DFT results

Formula & Symmetry & System & observed & Method & Remark & Result \\
\hline
Ge$_3$Si$_2$C & P3m1 & Al incorporated on the Si sublattice (AlSi) (site 1 of 2), 1/18 substitution & - & r2SCAN & doubtful & ΔE$_{sub}$ 0.48 eV \\
Ga$_2$B$_4$As$_3$Sb$_3$ & P3m1 & Si incorporated on the B sublattice (SiB) (site 3 of 4), 1/12 substitution & - & HSE06 & - & calculated max. energy gap near E$_F$ 0.721 eV; calculated energy gap between occupied and unoccupied states 0.000 eV \\
RbAlS2 & C2 & neutral S interstitial, 32-atom cell & - & HSEsol & - & calculated max. energy gap near E$_F$ 4.164 eV; calculated energy gap between occupied and unoccupied states 4.164 eV \\
SrI$_2$ & Pbca & - & volume = 41.45 Å³/atom (diffraction) & PBEsol & - & V/N 40.3 Å^3/atom \\
Ni$_3$Pt$_2$Ir$_2$ & C2/m & - & - & r2SCAN & - & D$_{calc}$ 17.03 g/cm^3; mean nearest-neighbor separation 2.557 Å; mean interatomic distance between nickel and its 12 nearest neighbouring atoms 2.644 Å \\
InCuLa & P31m & Sn incorporated on the In sublattice (SnIn), 1/9 substitution & - & PBEsol & - & ΔE$_{sub}$ -0.40 eV \\
Zn$_8$LaCa$_3$ & P3 & neutral Zn-site vacancy (VZn) (site 1 of 4), periodic cell with 36 atoms & - & LDA & - & electronic DOS in a window of about ±0.4 eV centered on the Fermi energy 0.547 states/eV per atom \\
ordered In$_{0.5}$Ga$_{0.5}$Se & Pmm2 & 2D form, number of layers: 1 & - & MACE-MPA-0+D3(BJ) (machine-learned potential) & - & formation energy from the elements -0.48 eV atom⁻¹ \\
Mo$_2$NbTiN$_4$ & P$\bar{6}$m2 & - & - & r2SCAN & - & electronic DOS in a window of about ±0.4 eV centered on the Fermi energy 0.376 states/eV per atom \\
YNi2SiP & I4mm & - & - & vdW-DF-cx & - & compression modulus 156 GPa \\
Zn$_3$CdS$_3$Te & Cm & - & - & PET-MAD-S 1.6+D3(BJ) (machine-learned potential) & - & lowest optical phonon frequency at Γ (imaginary shown as negative) 30.73 cm⁻¹ \\
ordered SiS$_{1.5}$Se$_{0.5}$ & Cm & Cl incorporated on the S sublattice (ClS) (site 2 of 3), 1/24 substitution & - & rVV10 & - & net spin magnetisation per cell 1 μB; highest spin moment of any atom 0.127 μB \\
RuTi$_3$Zr$_2$N$_6$ & C2/m & - & - & HSE06 & - & electronic DOS in a window of about ±0.4 eV centered on the Fermi energy 0.284 states/eV per atom \\
CsMnBr3 & P63/mmc & (10-10) surface, 13.1 Å film & - & HISS & not the ground state & net magnetic moment μ 1.00 μB per atom \\
TaNa$_3$S$_4$(1 0 0) & I$\bar{4}$2m & 15.4 Å thick & - & WC & - & ionization energy 5.30 eV \\
Mo$_4$S$_2$Se$_3$Te$_3$ & P1 & Bi incorporated on the Te sublattice (BiTe) (site 2 of 3), 1/6 substitution & - & rVV10 & doubtful: it relaxed to a cell whose proportions differ from the given one's by over 8% & calculated max. energy gap near E$_F$ 0.293 eV; calculated energy gap between occupied and unoccupied states 0.000 eV \\
Hf$_2$Te$_3$ & R$\bar{3}$ & Se incorporated on the Te sublattice (SeTe), 1/18 substitution & - & r2SCAN & - & length of lattice vector a 6.982 Å; unit cell dimension c 19.76 Å; doped-site bond distance d$_{avg}$, averaged over the 4 nearest neighbours 2.730 Å; relative change in volume per atom -0.997 % \\
SnAlV$_6$ & Pm$\bar{3}$ & - & - & HSE06 & - & calculated bandgap energy 0.00 eV \\
L12 Rh$_3$Nb & - & - & - & LDA & - & electronic DOS in a window of about ±0.4 eV centered on the Fermi energy 0.642 states/eV per atom \\
HgCs$_2$Te$_2$ & Ibam & - & - & PBEsol+D3 & doubtful & directionally averaged hole effective mass (harmonic mean) 1.005 m_0 \\
Al$_5$Cu$_3$NiCo(1 1 0) & P4mm & 6.2 Å thick & - & HSE06 & - & highest spin moment of any atom 1.681 μB \\
ZnNi$_4$O$_5$(0 0 1) & Immm & 7.3 Å thick & - & r2SCAN & not the ground state & electron work function 4.30 eV \\
BaCrO4 & I41/a & - & BaCrO4 (Pnma): band gap = 2.6 eV & PBEsol+U & - & calculated bandgap energy 2.87 eV \\
Al$_3$Pt$_2$ & P$\bar{3}$m1 & Ti incorporated on the Pt sublattice (TiPt), 1/18 substitution & - & HSE06 & doubtful: it includes the strain energy of another functional's geometry & ΔE$_{sub}$ 4.29 eV \\